Formula & Space group & System & Theory & Remark & Result & experiment \\
\hline
CdB$_2$O$_4$ & #87 & -3.6% uniaxial strain parallel to [001] & LDA & - & V/N 9 A^3/atom & - \\
Rb$_2$CaSe$_2$O$_8$ & #166 & using the Rb$_2$PbSe$_2$O$_8$ cell parameters & r2SCAN & - & elastic stiffness c33 63.41 GPa; elastic stiffness c44 16.69 GPa; polycrystalline Poisson's ratio ν (Hill average) 0.281; aggregate compressional wave velocity V$_P$ 3.845 km/s; S-wave velocity of the polycrystalline material 2.124 km/s; Debye temperature from elastic wave velocities 277.5 K & - \\
UPS & #129 & - & r2SCAN & - & V/N 20 A^3/atom & volume 19.34 Å³/atom (diffraction) \\
Pb$_3$Ti$_2$SnO$_9$ & #8 & -3% uniaxial strain parallel to [001] & r2SCAN & - & average electron effective mass 1.41 m0 & - \\
Na$_2$LiSbSe$_4$ & #82 & - & SevenNet-l3i5 (machine-learned potential) & - & V/N 28 A^3/atom & - \\
CoSn$_2$ & #140 & +2% uniaxial strain parallel to [100] & r2SCAN & - & V/N 18 A^3/atom & unstrained CoSn2 (I4/mcm): volume 18.42 Å³/atom (diffraction) \\
KInSe$_2$ & #166 & - & SevenNet-l3i5 (machine-learned potential) & without LO-TO splitting & top zone-centre optical mode 157 cm^-1 & - \\
MgHgSn2P4 & I-4 & - & r2SCAN & - & Debye temperature from elastic wave velocities 287.1 K & - \\
Zr$_2$Pt$_2$Se$_5$Te$_3$ & #6 & -0.8% uniaxial strain parallel to [100] & LDA & - & computed E$_{gap}$ 0.0 eV & - \\
Be$_2$Zn$_3$S$_5$ & #160 & pressurized to 2.5 GPa & r2SCAN & - & average electron effective mass 0.41 m0 & - \\
Cd$_4$HgTe$_2$Se$_3$ & #8 & +3% biaxial strain parallel to (100), zero out-of-plane strain & SevenNet-l3i5 (machine-learned potential) & - & strain energy 14.98 meV/atom; average of the two in-plane principal stresses (tension taken as positive) 2.306 GPa & - \\
B$_2$CSe & #122 & - & SevenNet-0 (machine-learned potential) & without LO-TO splitting & top zone-centre optical mode 871 cm^-1 & - \\